DFT results

| Formula | Space group | Case | Functional | Remark | Volume [Å³/atom] | expt. |
|---|---|---|---|---|---|---|
| B2 CsCl | - | under biaxial strain of +1% in the (001) plane | PET-OMat-S (machine-learned potential) | - | 38 | unstrained CsCl (Pm-3m): volume = 34.84 Å³/atom (diffraction) |
| monoclinic Ga₂O₃ | - | under uniaxial strain of +2% in the [010] direction | PET-OMat-S+D3(BJ) (machine-learned potential) | - | 11 | unstrained Ga2O3 (C2/m): volume = 10.44 Å³/atom (273 K, diffraction) |
| hexagonal CsMgCl3 | P63/mmc | - | LDA | - | 26 | - |
| SnGe₃Se₄ | Pm | under biaxial strain of -1.5% in the (001) plane | LDA | - | 22 | - |
| W2MoN3 | P-6m2 | +1% biaxial strain in the (0001) plane | PBEsol | - | 10 | - |
| Al₃LuO₆ | R3 | under uniaxial strain of +1.6% in the [11̄00] direction | PET-MAD-S 1.6+D3(BJ) (machine-learned potential) | - | 9 | - |
| hexagonal close-packed Lu | - | - | r2SCAN+D3(BJ) | - | 28 | volume = 29.50 Å³/atom (diffraction) |
| CrNaO₂ | C2/m | - | MACE-MPA-0 (machine-learned potential) | - | 11 | - |
| VFeBa₄O₈ | Cmmm | - | PBE+U | - | 15 | - |
| InCuAgAu₃ | P6̄m2 | pressure: 2.5 GPa | PBEsol | - | 17 | - |
| AlGa₂ScO₆ | R3 | - | PBEsol | - | 10 | - |
| anatase (TiO₂) | - | under uniaxial strain of -1.2% in the [001] direction | PET-MAD-S 1.6 (machine-learned potential) | - | 11 | unstrained TiO2 (I41/amd): volume = 12.01 Å³/atom (diffraction) |
| Ru₆Ta₅Ti | P2/m | pressure: 3 GPa | PBEsol | - | 15 | - |
| GaAs | P6₃/mmc | - | r2SCAN | - | 19 | GaAs (F-43m): volume = 22.59 Å³/atom (diffraction) |
| rhombohedral TiBaO₃ | R3m | under biaxial strain of -1% in the (0001) plane | revPBE | - | 14 | unstrained TiBaO3 (R3m): volume = 12.84 Å³/atom (diffraction) |
| Sn₃Si₂C₃ | Amm2 | pressure: 3 GPa | PET-OMAD-S (machine-learned potential) | - | 17 | - |
| C11b NbSi2 | I4/mmm | - | MACE-MPA-0 (machine-learned potential) | - | 15 | NbSi2 (P6222): volume = 14.60 Å³/atom (diffraction) |
| MoTi₅C₆ | C2/m | - | GFN1-xTB (tight binding) | - | 10 | - |
| Zr₂SSeTe₂ | P3m1 | - | optB88-vdW | - | 28 | - |
| W₂Si₃C₅ | R3m | - | PBEsol | - | 11 | - |
| SiGe | Iba2 | - | MACE-MPA-0 (machine-learned potential) | - | 20 | - |
| Mn₂ZnO₄ | I4₁/amd | under uniaxial strain of +1.2% in the [001] direction | PET-OMat-S (machine-learned potential) | not the ground state | 11 | unstrained Mn2ZnO4 (I41/amd): volume = 10.80 Å³/atom (diffraction) |
| InAlN2 | P4/mmm | - | LAK | - | 11 | - |
| SnTiBa₂O₆ | Fm3̄m | - | MACE-MPA-0 (machine-learned potential) | - | 14 | - |
| PbAl2ZrO6 | R32 | - | SevenNet-l3i5 (machine-learned potential) | - | 11 | - |
| Ge₂Si | Imm2 | - | r2SCAN | - | 22 | - |
| Mo₃NbAs₄ | Pm | under biaxial strain of -1% in the (001) plane | PET-MAD-S 1.6 (machine-learned potential) | - | 17 | - |
| GaIn₃N₄ | Pm | - | GFN1-xTB (tight binding) | - | 16 | - |
| Rb₂Se₃ | Cmc2₁ | under uniaxial strain of -1.5% in the [010] direction | vdW-DF-C09 | - | 32 | unstrained Rb2Se3 (Cmc21): volume = 34.02 Å³/atom (diffraction) |
| Ta₂LuYO₈ | C2 | under biaxial strain of +1.2% in the (001) plane | PBE | - | 13 | - |
| AgO₂ | Fd3̄m | - | PBE | - | 16 | - |
| SnSi₂CGe₂ | P3m1 | - | r2SCAN | - | 20 | - |